{"compound": "arsenolite (arsenic(III) oxide)", "space_group": "Fd-3m", "method": "r2SCAN meta-GGA", "volume [Å³/atom]": 17.6, "experiment": "volume = 16.97 Å³/atom (295 K, diffraction)"}